First-principles data

Q: What does r2SCAN+U give for FeF3 (space group Cmcm)?
A: The bulk modulus K is 59 GPa.
When FeF3 (R-3c) is measured, the bulk modulus is 14 GPa (time-of-flight neutron powder diffraction to 8.28 GPa).